Computed values

r2SCAN gives AlB2-type TaB2 (#191) a wavenumber shift per unit pressure of the highest-lying mode of 3.7 cm-1/GPa, a Grüneisen constant of the highest-frequency vibration of 1.43, a lowest mode gamma of vibrations at 50 cm-1 or higher of 1.43 and a K_0 of 315 GPa. In the lab, TaB2 (P6/mmm) shows a bulk modulus of 336.3 GPa (AlB2-type hexagonal, powder, equation of state from high-pressure X-ray diffraction).
r2SCAN gives ScV2Ga4 (#139) a wavenumber shift per unit pressure of the highest-lying mode of 5.0 cm-1/GPa, a Grüneisen constant of the highest-frequency vibration of 1.81, a lowest mode gamma of vibrations at 50 cm-1 or higher of 1.1 and a K_0 of 108 GPa.
r2SCAN+rVV10 predicts that CuCr2Te4 (Fd-3m) has a wavenumber shift per unit pressure of the highest-lying mode of 5.9 cm-1/GPa, a Grüneisen constant of the highest-frequency vibration of 1.56, a lowest mode gamma of vibrations at 50 cm-1 or higher of -0.2 and a K_0 of 65 GPa.
r2SCAN gives BaGd2Sc2O7 (P42/mnm) a wavenumber shift per unit pressure of the highest-lying mode of 6.3 cm-1/GPa, a Grüneisen constant of the highest-frequency vibration of 1.30, a lowest mode gamma of vibrations at 50 cm-1 or higher of 0.53 and a K_0 of 148 GPa.
r2SCAN gives CsK2Yb(PO4)2 (#164) a wavenumber shift per unit pressure of the highest-lying mode of 10.2 cm-1/GPa, a Grüneisen constant of the highest-frequency vibration of 0.51, a lowest mode gamma of vibrations at 50 cm-1 or higher of 0.16 and a K_0 of 57 GPa.
r2SCAN gives WFeB (#62) a wavenumber shift per unit pressure of the highest-lying mode of 3.5 cm-1/GPa, a Grüneisen constant of the highest-frequency vibration of 1.76, a lowest mode gamma of vibrations at 50 cm-1 or higher of 1.04 and a K_0 of 284 GPa.
r2SCAN predicts that Sr3Al2Si2 (Immm) has a wavenumber shift per unit pressure of the highest-lying mode of 8.9 cm-1/GPa, a Grüneisen constant of the highest-frequency vibration of 1.01, a lowest mode gamma of vibrations at 50 cm-1 or higher of 0.6 and a K_0 of 45 GPa.
r2SCAN gives Ho2SiO5 (#14) a wavenumber shift per unit pressure of the highest-lying mode of 7.4 cm-1/GPa, a Grüneisen constant of the highest-frequency vibration of 1.07, a lowest mode gamma of vibrations at 50 cm-1 or higher of -3.0 and a K_0 of 152 GPa.
r2SCAN predicts that Er2Be2GeO7 (P-421m) has a wavenumber shift per unit pressure of the highest-lying mode of 8.5 cm-1/GPa, a Grüneisen constant of the highest-frequency vibration of 1.47, a lowest mode gamma of vibrations at 50 cm-1 or higher of 0.59 and a K_0 of 171 GPa.
r2SCAN+rVV10 gives In3Te4 (#166) a wavenumber shift per unit pressure of the highest-lying mode of 1.1 cm-1/GPa, a Grüneisen constant of the highest-frequency vibration of 0.20, a lowest mode gamma of vibrations at 50 cm-1 or higher of 0.2 and a K_0 of 30 GPa.
r2SCAN predicts that BaNb2V2O11 (#166) has a wavenumber shift per unit pressure of the highest-lying mode of 8.7 cm-1/GPa, a Grüneisen constant of the highest-frequency vibration of 0.76, a lowest mode gamma of vibrations at 50 cm-1 or higher of -5.5 and a K_0 of 90 GPa.
r2SCAN gives ordered BeSiAs1.5P0.5 (#5) a wavenumber shift per unit pressure of the highest-lying mode of 9.1 cm-1/GPa, a Grüneisen constant of the highest-frequency vibration of 1.41, a lowest mode gamma of vibrations at 50 cm-1 or higher of -0.5 and a K_0 of 88 GPa.
r2SCAN predicts that Gd2Ru2O7 (Fd-3m) has a wavenumber shift per unit pressure of the highest-lying mode of 5.2 cm-1/GPa, a Grüneisen constant of the highest-frequency vibration of 1.57, a lowest mode gamma of vibrations at 50 cm-1 or higher of 0.39 and a K_0 of 206 GPa.
r2SCAN predicts that LiSiON (#29) has a wavenumber shift per unit pressure of the highest-lying mode of 5.1 cm-1/GPa, a Grüneisen constant of the highest-frequency vibration of 0.54, a lowest mode gamma of vibrations at 50 cm-1 or higher of 0.22 and a K_0 of 110 GPa.
r2SCAN predicts that Sc6Al2N (Fm-3m) has a wavenumber shift per unit pressure of the highest-lying mode of 7.8 cm-1/GPa, a Grüneisen constant of the highest-frequency vibration of 1.34, a lowest mode gamma of vibrations at 50 cm-1 or higher of 0.49 and a K_0 of 83 GPa.
r2SCAN gives stannite Cu2HgSnSe4 (I-42m) a wavenumber shift per unit pressure of the highest-lying mode of 5.5 cm-1/GPa, a Grüneisen constant of the highest-frequency vibration of 1.45, a lowest mode gamma of vibrations at 50 cm-1 or higher of -0.6 and a K_0 of 60 GPa.
r2SCAN+rVV10 predicts that Cd2TeSe (P-4m2) has a wavenumber shift per unit pressure of the highest-lying mode of 7.6 cm-1/GPa, a Grüneisen constant of the highest-frequency vibration of 2.14, a lowest mode gamma of vibrations at 50 cm-1 or higher of 1.2 and a K_0 of 48 GPa.
r2SCAN+rVV10 predicts that In2SnS (#122) has a wavenumber shift per unit pressure of the highest-lying mode of 10.1 cm-1/GPa, a Grüneisen constant of the highest-frequency vibration of 1.99, a lowest mode gamma of vibrations at 50 cm-1 or higher of -0.4 and a K_0 of 46 GPa.
r2SCAN predicts that LaCuAl3 (I4mm) has a wavenumber shift per unit pressure of the highest-lying mode of 6.0 cm-1/GPa, a Grüneisen constant of the highest-frequency vibration of 1.57, a lowest mode gamma of vibrations at 50 cm-1 or higher of 1.41 and a K_0 of 86 GPa.
r2SCAN gives Mg3(AsO4)2 (P21/c) a wavenumber shift per unit pressure of the highest-lying mode of 7.1 cm-1/GPa, a Grüneisen constant of the highest-frequency vibration of 0.51, a lowest mode gamma of vibrations at 50 cm-1 or higher of -1.1 and a K_0 of 67 GPa.
r2SCAN gives Sr2CuTeO6 (I4/m) a wavenumber shift per unit pressure of the highest-lying mode of 6.0 cm-1/GPa, a Grüneisen constant of the highest-frequency vibration of 1.09, a lowest mode gamma of vibrations at 50 cm-1 or higher of 0.58 and a K_0 of 129 GPa.
r2SCAN gives BaIn4 (#139) (remark: In frozen waves, with the same functional and other k-points, the mode nearest to the one at 1i cm⁻¹ lies at 10, so that frequency is doubtful) a wavenumber shift per unit pressure of the highest-lying mode of 8.4 cm-1/GPa, a Grüneisen constant of the highest-frequency vibration of 2.00, a lowest mode gamma of vibrations at 50 cm-1 or higher of 1.2 and a K_0 of 40 GPa.
r2SCAN gives La2O (#123) a wavenumber shift per unit pressure of the highest-lying mode of 9.5 cm-1/GPa, a Grüneisen constant of the highest-frequency vibration of 2.47, a lowest mode gamma of vibrations at 50 cm-1 or higher of 0.8 and a K_0 of 73 GPa.
r2SCAN+rVV10 predicts that defect chalcopyrite ZnGa2Te4 has a wavenumber shift per unit pressure of the highest-lying mode of 5.8 cm-1/GPa, a Grüneisen constant of the highest-frequency vibration of 0.99, a lowest mode gamma of vibrations at 50 cm-1 or higher of -0.1 and a K_0 of 37 GPa. In experiments on ZnGa2Te4 (alloy, I-42m), the bulk modulus is 39.8 GPa (295 K, diamond-anvil X-ray diffraction to 12.1 GPa).
r2SCAN+U predicts that spinel CoFe2O4 (#227) has a wavenumber shift per unit pressure of the highest-lying mode of 4.6 cm-1/GPa, a Grüneisen constant of the highest-frequency vibration of 1.28, a lowest mode gamma of vibrations at 50 cm-1 or higher of -0.2 and a K_0 of 183 GPa. As measured, it has a bulk modulus of 185.7 GPa.
r2SCAN predicts that L12 TiAl3 has a wavenumber shift per unit pressure of the highest-lying mode of 5.4 cm-1/GPa, a Grüneisen constant of the highest-frequency vibration of 1.72, a lowest mode gamma of vibrations at 50 cm-1 or higher of 1.54 and a K_0 of 116 GPa. In the lab, TiAl3 (I4/mmm) shows a bulk modulus of 97 GPa (ultrasonic pulse echo).
r2SCAN+U predicts that AlWO4 (#65) has a wavenumber shift per unit pressure of the highest-lying mode of 4.9 cm-1/GPa, a Grüneisen constant of the highest-frequency vibration of 1.38, a lowest mode gamma of vibrations at 50 cm-1 or higher of -3.88 and a K_0 of 248 GPa.
r2SCAN predicts that CsCl-type HfPd has a wavenumber shift per unit pressure of the highest-lying mode of 2.5 cm-1/GPa, a Grüneisen constant of the highest-frequency vibration of 3.20, a lowest mode gamma of vibrations at 50 cm-1 or higher of 3.2 and a K_0 of 162 GPa.
r2SCAN predicts that ZnInGaS4 (I-4) has a wavenumber shift per unit pressure of the highest-lying mode of 5.1 cm-1/GPa, a Grüneisen constant of the highest-frequency vibration of 0.64, a lowest mode gamma of vibrations at 50 cm-1 or higher of 0.0 and a K_0 of 44 GPa.
r2SCAN gives Ga3AlN4 (Cm) a wavenumber shift per unit pressure of the highest-lying mode of 4.4 cm-1/GPa, a Grüneisen constant of the highest-frequency vibration of 1.23, a lowest mode gamma of vibrations at 50 cm-1 or higher of -0.2 and a K_0 of 201 GPa.
r2SCAN gives NiAs-type AlAs (P63/mmc) a wavenumber shift per unit pressure of the highest-lying mode of 5.2 cm-1/GPa, a Grüneisen constant of the highest-frequency vibration of 1.17, a lowest mode gamma of vibrations at 50 cm-1 or higher of 1.17 and a K_0 of 93 GPa. In the lab, it shows a bulk modulus of 73 GPa (NiAs type, high-pressure phase, extrapolated to zero pressure, EDXD).
r2SCAN predicts that V3Te (#223) has a wavenumber shift per unit pressure of the highest-lying mode of 3.5 cm-1/GPa, a Grüneisen constant of the highest-frequency vibration of 2.28, a lowest mode gamma of vibrations at 50 cm-1 or higher of 1.5 and a K_0 of 190 GPa.